{"compound": "bcc W", "expt.": "volume = 15.85 Å³/atom (diffraction)", "method": "LDA", "volume [Å³/atom]": 15.4}